protactinium(V) chloride (space group C2/m, monoclinic), spin-paired calculation by r²SCAN -> cell volume per atom 33.0 Å³/atom [measured: PaCl5 (C2/c): volume 30.38 Å³/atom (diffraction)]
P2S6Ti (space group Fdd2, orthorhombic) by r2SCAN+rVV10 -> cell volume per atom 24.8 Å³/atom [measured: volume 24.13 Å³/atom (diffraction)]
LiMoN2 (space group R3m) by r²SCAN -> cell volume per atom 9.6 Å³/atom
AgSb2 (space group Pa-3) by r²SCAN -> cell volume per atom 25.8 Å³/atom